DFT results

spinel cadmium chromite by r²SCAN+D4 (remark: in its own antiferromagnetic order) -> net spin moment 0.00 μ_B/atom
powellite (calcium molybdate) by hybrid DFT (HSE06) -> static dielectric constant ε0 11.1 [measured: static permittivity 10.79 (scheelite, tetragonal, ceramic, microwave dielectric measurement)]
cobalt phosphorus trisulfide (#12) by PBE0 -> calculated smallest direct band-gap energy Eg,dir 3.66 eV
KTaO3 (Pm-3m) by r²SCAN0 (remark: the highest polar mode's) -> zone-center TO phonon frequency 545 1/cm
L12 TiRh3 by r²SCAN0 -> Debye temperature θD 543 K [measured: Debye temperature 526 K (calorimetric)]
B2 RuAl (Pm-3m) by vdW-DF3-opt2 -> atomic volume 13.3 Å3/atom [measured: volume 13.39 Å³/atom (diffraction)]
Mn3Sn (#194) by revPBE -> net spin moment 0.57 μ_B/atom
Rh2FeSn (#139) by revPBE+D3 -> net spin moment 0.97 μ_B/atom [measured: saturation moment per atom 0.925 μB]